Computed values

Q: What does r2SCAN give for TiMo3 (Fm-3m)?
A: The lattice constant a is 6.297 Å, the density is 8.932 g/cm³, the mean distance to the nearest neighbour is 2.727 Å, the shortest distance from Ti to its first shell of neighbours is 2.727 Å and the longest distance from Ti to its first shell of neighbours is 2.727 Å.

Task: estimate the HSE06 result for YScAu2Sn2 (P3m1) (remark: doubtful: it includes the strain energy of another functional's geometry).
Answer: energy of formation -0.85 eV per atom

Q: What does PBEsol give for monoclinic FeCo2Pt4Ni (#10)?
A: The volume is 13.0 Å³ per atom.

Task: estimate the r2SCAN-L result for Mo3InO9 (P6mm) (+3.6% uniaxial strain along [0001], other dimensions held).
Answer: density of states within about 0.4 eV of the Fermi level 0.219 states/eV per atom, spin polarisation near the Fermi level 60.74 % and largest spin moment on one atom 0.314 μB

Task: estimate the PBEsol result for tetragonal Ti4MnPd3 (#123).
Answer: density of states within about 0.2 eV of the Fermi level 1.035 states/eV per atom

Q: What does r2SCAN give for hexagonal MnAl6Sn2 (#189)?
A: The elastic constant C13 is 46.37 GPa, the elastic constant C33 is 92.09 GPa, the elastic constant C44 is 35.06 GPa, the largest spin moment on one atom is 1.149 μB, the Poisson's ratio (Hill average) is 0.308 and the longitudinal speed of sound in a polycrystal is 4.984 km/s.

Task: estimate the r2SCAN result for orthorhombic NaC2N3 (#62) (remark: doubtful).
Answer: hole mass (harmonic mean over directions) 3.673 m_e

In experiments on unstrained HgSe (F-43m), the band gap is 0.0 eV (zero-gap material).
Task: estimate the DD-r2SCANH result for cinnabar-type HgSe (#154) (+3.6% shear deformation between [11-20] and [1-100]).
Answer: calculated smallest direct gap 1.463 eV and median energy of the optical transitions 4.214 eV

Task: estimate the LDA result for alpha-LiIO3 (uniaxially strained by +2% along [0001]).
Answer: mean electron mass 0.59 electron masses

Q: What does r2SCAN give for In3Al2N4Sb (R3m) (at 3 GPa)?
A: The change in volume is -2.568 %.

Task: estimate the MACE-MPA-0 (machine-learned potential) result for tetragonal Fe2CoGe (#123).
Answer: elastic constant C44 112.4 GPa and Poisson's ratio (Hill average) 0.377

Task: estimate the PBEsol+DMFT result for rhombohedral Ta4Co7Ag (#166).
Answer: largest lasting moment of a d shell in the paramagnet 0.321 μB, largest instantaneous moment of a d shell 1.509 μB and mass enhancement of the quasiparticles 1.412

Q: What does PBEsol give for monoclinic GeSi5 (#13)?
A: The hole mass (harmonic mean over directions) is 0.200 m_e.

Task: estimate the HSE06 result for rhombohedral H4MnP3NS6 (#146).
Answer: density 2.188 g/cm³, mean distance to the nearest neighbour 1.767 Å, lattice constant a 9.073 Å, lattice constant c 11.44 Å and mean distance from the P site to its 3 nearest neighbours 2.134 Å

Task: estimate the r2SCAN result for tetragonal Ag4Mg5Tl (#123) (biaxially strained by +3% in the (001) plane).
Answer: lattice constant a 3.389 Å, lattice constant c 16.98 Å, density 6.447 g/cm³, mean distance to the nearest neighbour 2.909 Å, shortest distance from Mg to its first shell of neighbours 2.875 Å and longest distance from Mg to its first shell of neighbours 3.389 Å

Task: estimate the BLYP result for cubic Hf4GaS8 (#216).
Answer: Poisson's ratio (Hill average) 0.288, longitudinal speed of sound in a polycrystal 3.377 km/s, transverse speed of sound in a polycrystal 1.843 km/s and elastic Debye temperature 210.3 K

Task: estimate the PBEsol+DMFT result for tetragonal Ni8Zn (#139).
Answer: largest lasting moment of a d shell in the paramagnet 0.281 μB, largest instantaneous moment of a d shell 1.025 μB and mass enhancement of the quasiparticles 2.165

Task: estimate the rVV10 result for rhombohedral La3Te4 (#166) (with the lattice vectors of La3Se4).
Answer: density of states within about 0.2 eV of the Fermi level 0.357 states/eV per atom, shear modulus (Hill average) 19.30 GPa, Young's modulus (Hill average) 53.48 GPa, elastic constant C11 103.2 GPa, elastic constant C12 52.41 GPa and elastic constant C13 74.11 GPa

Task: estimate the optB88-vdW result for trigonal SrTlO6Br (#149).
Answer: shear modulus (Hill average) 27.66 GPa, Young's modulus (Hill average) 74.14 GPa, elastic constant C11 147.7 GPa, elastic constant C12 94.75 GPa and elastic constant C13 44.22 GPa

Q: What does PET-OMAD-S (machine-learned potential) give for rhombohedral Au2CuSn4 (#166)?
A: The bulk modulus is 76 GPa.

Q: What does AM05 give for rhombohedral InGaAl2Sb4 (#160) (remark: doubtful: the gap is so narrow that the bands may be crossed or inverted)?
A: The calculated band gap is 0.13 eV.

In experiments on unstrained KTlO (C2/m), the volume is 23.41 Å³/atom (diffraction).
Task: estimate the PET-OMat-S (machine-learned potential) result for KTlO (C2/m) (-0.8% uniaxial strain along [100]).
Answer: volume 24.8 Å³ per atom

Q: What does HSE06 give for Ta2Au2C (R-3m)?
A: The volume is 15.3 Å³ per atom.

Task: estimate the LDA result for TaOBr2I (C2/m).
Answer: hole mass (harmonic mean over directions) 2.041 m_e